Computed values

(H₃O)₂NaAl₃F₁₂ [#166] by r2SCAN+rVV10 => volume 10.6 Å³ per atom
CaLaNi2Sb2 [P63/mmc] by DFT (r2SCAN) => volume 23.3 Å³ per atom
K2CuF4 [I4/mmm] by DFT (r2SCAN) => volume 15.2 Å³ per atom [observed: volume = 15.64 Å³/atom (diffraction)]
LaFeIrO₆ [#11] by r2SCAN+U => volume 13.0 Å³ per atom
Mg₅(OH)₁₀·18H₂O [#1] by DFT (r2SCAN) => volume 7.0 Å³ per atom
NaYHg₄O₄ [#12] by DFT (r2SCAN) => volume 17.7 Å³ per atom
Th₂SbN₂ [#139] by DFT (r2SCAN) => volume 22.8 Å³ per atom [observed: volume = 22.25 Å³/atom (diffraction)]
MnCrO₃(OH) [#6] by DFT (r2SCAN) => volume 8.4 Å³ per atom
CsCuNpS₃ [#63] by DFT (r2SCAN) => volume 26.6 Å³ per atom [observed: volume = 25.55 Å³/atom (100 K, diffraction)]
ordered Ga₀.₂₅Al₀.₇₅As [#121] by r2SCAN+rVV10 => volume 22.7 Å³ per atom
BiSb₃S₆ [#26] by r2SCAN+D4 => volume 24.9 Å³ per atom
WGa₄ [#229] by DFT (r2SCAN) => volume 20.0 Å³ per atom